GFN1-xTB (tight binding) run on Al5P4Bi [#82] finished: Hill-averaged shear modulus G_H = 28.46 GPa, Hill-averaged Young's modulus = 73.46 GPa, second-order elastic constant C11 = 90.55 GPa, second-order elastic constant C12 = 39.49 GPa, second-order elastic constant C13 = 45.68 GPa, second-order elastic constant C33 = 84.07 GPa
PET-MAD-S 1.6 (machine-learned potential) run on ordered In0.5Sc0.5N [#123] finished: Hill-averaged shear modulus G_H = 125.4 GPa, Hill-averaged Young's modulus = 310.0 GPa, second-order elastic constant C11 = 391.4 GPa, second-order elastic constant C12 = 76.34 GPa, second-order elastic constant C13 = 125.5 GPa, second-order elastic constant C33 = 324.8 GPa
EAM (force field) run on Ni3Pd [#166] finished: Hill-averaged shear modulus G_H = 59.56 GPa, Hill-averaged Young's modulus = 158.1 GPa, second-order elastic constant C11 = 253.6 GPa, second-order elastic constant C12 = 113.2 GPa, second-order elastic constant C13 = 93.73 GPa, second-order elastic constant C33 = 263.8 GPa
PET-OMat-S (machine-learned potential) run on Bi5Zr4P3 [#6] finished: Hill-averaged shear modulus G_H = 18.90 GPa, Hill-averaged Young's modulus = 51.62 GPa
PET-OMat-S (machine-learned potential) run on ordered HgS0.5Se0.25Te0.25 [#156] finished: Hill-averaged shear modulus G_H = 13.55 GPa, Hill-averaged Young's modulus = 36.66 GPa, second-order elastic constant C11 = 59.16 GPa, second-order elastic constant C12 = 33.17 GPa, second-order elastic constant C13 = 29.23 GPa, second-order elastic constant C33 = 72.33 GPa
MACE-MPA-0 (machine-learned potential) run on B3 zinc monoxide finished: Hill-averaged shear modulus G_H = 41.39 GPa, Hill-averaged Young's modulus = 112.2 GPa, second-order elastic constant C11 = 157.7 GPa, second-order elastic constant C12 = 115.2 GPa, second-order elastic constant C44 = 64.55 GPa, Poisson's ratio (Voigt–Reuss–Hill average) = 0.355 [expt.: ZnO (P63mc): shear modulus = 47 GPa, Young's modulus = 123 GPa, Poisson's ratio = 0.351 (ceramic, 298 K, 0.5% porosity)]
SevenNet-0 (machine-learned potential) run on L12 FePd3 [#221] finished: Hill-averaged shear modulus G_H = 47.70 GPa, Hill-averaged Young's modulus = 130.1 GPa, second-order elastic constant C11 = 191.7 GPa, second-order elastic constant C12 = 143.7 GPa, second-order elastic constant C44 = 75.32 GPa, Poisson's ratio (Voigt–Reuss–Hill average) = 0.364 [expt.: C11 = 206 GPa (L12 ordered (Cu3Au type), 80 K), C44 = 90 GPa (L12 ordered (Cu3Au type), 80 K)]
PBE run on Mg4ZrSiO8 [C2/m] finished: Hill-averaged shear modulus G_H = 74.34 GPa, Hill-averaged Young's modulus = 190.2 GPa, Poisson's ratio (Voigt–Reuss–Hill average) = 0.279, polycrystalline P-wave velocity = 8.090 km s⁻¹, polycrystalline transverse sound velocity = 4.479 km s⁻¹